Calculated properties

* InGa₃N₄ (Cmc2₁): r2SCAN meta-GGA r2SCAN phonon thermal conductivity in the a direction at 300 K from Boltzmann transport theory 73.09 W/(m K), κ_lat,b (300 K, BTE, r2SCAN) 64.29 W/(m K), c-axis phonon thermal conductivity κph at T = 300 K (Boltzmann transport equation, r²SCAN meta-GGA) 74.03 W/(m K), phonon mean free path at which the normalized cumulative κL reaches 0.5 (BTE with r2SCAN, T = 300 K) 392.4 nm, average lattice thermal conductivity κL at 300 K without isotope scattering (Boltzmann transport equation, r2SCAN) 76.87 W/(m K), 4ph scattering rate Γ_4ph normalised by the total rate for heat-carrying modes at 300 K (BTE with r2SCAN force constants) 4.0 %; vs measured: In0.25Ga0.75N (alloy, P63mc): thermal conductivity 2.8 W/(m K) (film, 608 nm, 295 K, time-domain thermoreflectance)
* MoAs₂Te₂ (P3m1): r²SCAN+rVV10 mean atomic volume 25.9 Å^3/atom
* LiTaWO₆ (R3): r2SCAN meta-GGA bulk elastic modulus 101 GPa
* Zr₂SiN₄(100) slab (Fd3̄m): r2SCAN meta-GGA work function 4.67 eV
* TlBaTiNbO₆ (R3m): r2SCAN meta-GGA static dielectric constant κ 36.0
* CoAl₅Te₃O₁₈(130) slab (Cmm2), no spin: r2SCAN meta-GGA E_surf 1.73 J/m²
* InGa₂N₃ (Cc): r²SCANh computed direct gap Eg^dir 1.84 eV, computed band gap in the presence of spin-orbit coupling 1.84 eV, mass per unit volume 6.54 g cm⁻³, ΔE vs. competing phases 39 meV/atom
* VFe₃ (Fm3̄m): r2SCAN meta-GGA mean atomic volume 12.1 Å^3/atom
* Ta3NbC4 (R-3m): r2SCAN meta-GGA mean atomic volume 11.2 Å^3/atom
* Cu₄Zn₅CoS₁₀ (R3m): r2SCAN meta-GGA mass per unit volume 4.32 g cm⁻³, ΔE vs. competing phases 39 meV/atom, cohesive energy 3.49 eV per atom, N(EF) 0.41 per eV per atom
* Li₂TaNbRh₂In₂ (R3m): r2SCAN meta-GGA mass per unit volume 9.57 g cm⁻³, ΔE vs. competing phases 25 meV/atom
* Pd₅CuZn₃ (P3̄1m): r2SCAN meta-GGA mean atomic volume 13.9 Å^3/atom
* MgZr₂N₃ (P3̄m1), spin-orbit: if heavy: r2SCAN meta-GGA electrical resistivity of a square nanowire 8 nm wide at 300 K (r2SCAN, with any SOC correction) 62.2 micro-ohm cm
* LiSnS(100) slab (C2/m): r2SCAN meta-GGA E_surf 0.21 J/m²
* InNbO2F (P4mm): r2SCAN meta-GGA formation energy per atom -2.18 eV per atom
* KNaCl₂ (R3̄m): r²SCAN+rVV10 formation energy per atom -2.20 eV per atom